{"compound": "CdTeO4", "space_group": "Pbcn, orthorhombic", "method": "r²SCAN", "density [g/cm³]": 6.38, "energy above competing phases [meV/atom]": -43, "cohesive energy [eV/atom]": 3.64}
{"compound": "BeAs2O6", "space_group": "C2, monoclinic", "method": "r²SCAN", "density [g/cm³]": 3.88, "energy above competing phases [meV/atom]": -4, "cohesive energy [eV/atom]": 4.59}
{"compound": "Ni5InTe2 (nickel indium telluride)", "space_group": "I4/mmm, tetragonal", "method": "r²SCAN", "bulk modulus [GPa]": 33}
{"compound": "Sr4Ag7Se8 (strontium silver selenide)", "space_group": "P3m1, trigonal", "method": "r²SCAN", "net moment [μB per atom]": 0.00}
{"compound": "Zr3In2C2Bi2", "space_group": "R-3m", "method": "r²SCAN", "net moment [μB per atom]": 0.00}
{"compound": "NaSn30MoSe32", "space_group": "Cm", "method": "r2SCAN+rVV10", "bulk modulus [GPa]": 30}
{"compound": "SnSiO3", "space_group": "P2/c, monoclinic", "method": "r²SCAN", "net moment [μB per atom]": 0.00}
{"compound": "Be2B2PN5", "space_group": "C2", "method": "r²SCAN", "volume [Å³ per atom]": 7.0}
{"compound": "LiLa2LuSi2O8F2", "space_group": "P-1, triclinic", "method": "r²SCAN", "density [g/cm³]": 5.45, "energy above competing phases [meV/atom]": 27, "cohesive energy [eV/atom]": 6.53}
{"compound": "LiNbFeSi", "space_group": "F-43m", "system": "(110) surface, no spin", "method": "r²SCAN", "surface energy [J/m²]": 2.19}
{"compound": "Li7Sr8Mg2MnGa8Al14N31", "space_group": "P1", "method": "r²SCAN", "remark": "the magnetic order is undecided", "largest atomic moment [μB]": 3.76, "magnetisation [T]": 0.07, "lead of parallel spins over the best other order [meV per magnetic atom]": 0.0}
{"compound": "Lu2Hf2O7 (lutetium hafnium oxide)", "space_group": "Ama2, orthorhombic", "method": "HSE", "electronic permittivity": 4.00, "lowest optical vibration at Γ [cm⁻¹]": 55, "highest vibration at Γ, with the longitudinal shift [cm⁻¹]": 832}
{"compound": "NiRhAs (nickel rhodium arsenide)", "space_group": "P4/nmm, tetragonal", "system": "(1 1 1) slab, sites: 1", "method": "RPA, on RPBE's structures", "adsorption energy of O in the RPA [eV]": 0.59, "adsorption energy of OH in the RPA [eV]": -0.13, "adsorption energy of O less that of OH in the RPA [eV]": 0.72}
{"compound": "AgZnF4 (silver zinc fluoride)", "space_group": "P42/m, tetragonal", "method": "r²SCAN", "remark": "the magnetic order is undecided", "net moment [μB per atom]": 0.17}
{"compound": "LaAlB4", "space_group": "Pbam", "method": "r²SCAN", "energy of formation [eV per atom]": -0.39}
{"compound": "BaAcSiO3N", "space_group": "Pnma, orthorhombic", "system": "(1 0 1) slab", "method": "r²SCAN", "adsorption energy of whole H2 in r2SCAN [eV]": -0.11}
{"compound": "BaCaZn", "space_group": "Cmcm", "system": "(010) surface", "method": "r²SCAN", "remark": "on (010), next to Ba, Ca and Zn", "barrier to splitting adsorbed N2 in r2SCAN [eV]": 1.08}
{"compound": "LiSr8Cu3(AsO4)7(SO4)", "space_group": "P1, triclinic", "method": "r2SCAN+U", "highest zone-centre line's slope with pressure [cm⁻¹ per GPa]": 6.21, "highest zone-centre line's Grüneisen parameter": 0.31, "highest Raman-active line's slope with pressure [cm⁻¹ per GPa]": 6.21, "bulk modulus under hydrostatic pressure [GPa]": 58, "highest vibration at Γ, without the longitudinal shift [cm⁻¹]": 1171}
{"compound": "intermetallic YZrRe2Os2", "space_group": "Cmc21, orthorhombic", "system": "(1 0 1) slab", "method": "r²SCAN", "surface energy [J/m²]": 2.67}
{"compound": "Hf2GeTe2", "space_group": "P-3c1, trigonal", "system": "(0001) slab", "method": "r2SCAN+D4", "surface energy [J/m²]": 0.11}
{"compound": "RaBaAlNbO6", "space_group": "F-43m, cubic", "system": "fluorine interstitial defect (F_i)", "method": "r2SCAN, against HSE06's band edges", "defect's donor level, below the conduction-band bottom [eV]": 1.76, "defect's acceptor level, above the valence-band top [eV]": 2.74, "defect's deepest level, from the nearer band edge [eV]": 1.76}
{"compound": "La2AcNi6B6C3", "space_group": "Immm, orthorhombic", "method": "r²SCAN", "energy of formation [eV per atom]": -0.43}
{"compound": "Co2V2O7 (cobalt vanadium oxide)", "space_group": "P-1, triclinic", "method": "r²SCAN", "energy of formation [eV per atom]": -2.05}
{"compound": "MgRhIn", "space_group": "F-43m", "method": "GGA-PBEsol", "bulk modulus [GPa]": 91}
{"compound": "intermetallic BaTi8Tc6Pd4", "space_group": "P4/mmm, tetragonal", "method": "a learned potential, on a structure that the potential relaxed and DFT didn't", "volume by a learned potential, on a structure that it relaxed and DFT didn't [Å³ per atom]": 17.20, "formation energy by a learned potential, on a structure that it relaxed and DFT didn't [eV per atom]": -0.473, "energy above rivals by a learned potential, on a structure that it relaxed and DFT didn't [meV per atom]": 107}
{"compound": "MgAl7Sb8 (magnesium aluminum antimonide)", "space_group": "F-43m, cubic", "method": "r²SCAN", "net moment [μB per atom]": 0.00}
{"compound": "Mg26SnSe27 (magnesium tin selenide)", "space_group": "Fm-3m, cubic", "method": "HSEsol", "volume [Å³ per atom]": 20.3}
{"compound": "maleevite (BaSi2B2O8)", "method": "r²SCAN", "volume [Å³ per atom]": 11.7, "experiment": "volume 11.57 Å³/atom (diffraction)"}
{"compound": "vulcanite (CuTe)", "space_group": "Pmmn, orthorhombic", "method": "vdW-DF-cx", "energy of formation [eV per atom]": -0.04, "experiment": "formation enthalpy -23.6 kJ/mol (powder, 298 K, emf)"}
{"compound": "Rh2ZnGe (rhodium zinc germanide)", "space_group": "Fm-3m, cubic", "method": "the RPA on the rivals' mixture (on r2SCAN's orbitals)", "energy above the rivals' mixture by the RPA [meV per atom]": 32}
{"compound": "intermetallic ScMg7", "space_group": "P-43m, cubic", "system": "hydrogen interstitial defect (H_i)", "method": "r²SCAN", "binding energy of one added H atom [eV]": 1.08, "volume that one added H atom takes up [Å³]": 1.0, "change of the cell's net moment with one H atom added [μB]": 0.00}
{"compound": "Mg2TaN3 (magnesium tantalum nitride)", "space_group": "Cmcm, orthorhombic", "method": "r²SCAN", "binding energy of a hydrogen-like donor [meV]": 45.9, "orbital radius of a hydrogen-like donor [Å]": 7.4, "static permittivity that screens a point charge": 22.7}